First-principles data

formula, symmetry, case, observed, theory, remark, result
Cd1 K2 Sb2 Zn1, P-6m2, -, -, rVV10, -, volume 33.8 Å3/atom
VCoSi, Amm2, -1.5% biaxial strain in the (001) plane, -, PET-MAD-S 1.6 (machine-learned potential), -, elastic strain energy 7.652 meV/atom; average in-plane stress (tensile positive) -7.309 GPa
Ga2CO, P3m1, -1.5% uniaxial strain along [11-20], -, DFT-r2SCAN, -, density of states within about 0.2 eV of the Fermi energy 0.097 states/eV per atom
Al1 Ga1 In1 Sb3, P3m1, -, -, DFT-PBE, -, volume 32.2 Å3/atom
ordered GaTe0.5Se0.5, P42/mcm, -, -, PET-MAD-S 1.6 (machine-learned potential), -, heat of formation -0.35 eV atom⁻¹
Al2 As1 B2 P3, Amm2, -, -, HSE06@PBE, -, theoretical energy gap 1.18 eV
CuPt-ordered In2PAs, R3m, -, -, rSCAN, -, theoretical energy gap 0.28 eV
rock-salt CsBr, Fm-3m, "under biaxial strain of -4.5% in the (001) plane, other dimensions fixed", unstrained CsBr (Pm-3m): highest zone-centre phonon = 76.39 cm⁻¹ (measured phonon dispersion), PBEsol+D3(BJ), without LO-TO splitting, highest Γ-point phonon frequency 120 1/cm
3R-CuInO2, -, -, -, SCAN, doubtful, directionally averaged hole effective mass (harmonic mean) 3.184 m_0
La2MnCoPb2, P-4m2, -, -, DFT (LDA), doubtful: it includes the strain energy of another functional's geometry, heat of formation -0.14 eV atom⁻¹
LiCoO2, P63mc, -, -, rSCAN, -, total energy with respect to the R-3m structure 21.04 meV/atom
Al1 As1 Cd3 Ir3, Pmm2, -, -, SevenNet-0 (machine-learned potential), doubtful: it relaxed to a cell whose proportions differ from the given one's by over 8%, volume 18.5 Å3/atom
B1 SiC, -, -, "SiC (3C, F-43m): formation enthalpy = -62.7 kJ/mol, or -0.325 eV/atom (298 K)", revPBE, doubtful: it includes the strain energy of another functional's geometry, heat of formation 0.49 eV atom⁻¹
La1 Lu1 O3, C2/m, -, "La1 Lu1 O3 (Pnma): optical gap = 5.6 eV (at an unstated temperature, on a single crystal)", PBE0@PBE, -, theoretical minimum vertical band gap 6.523 eV
Pt1 Se1 Te1, P3m1, -, -, PBE+D3(BJ), -, heat of formation -0.38 eV atom⁻¹
Al1 As4 Ga1 In2, Pmm2, (100)-plane biaxial strain: +0.5%, -, PET-OMat-S (machine-learned potential), -, volume 26.7 Å3/atom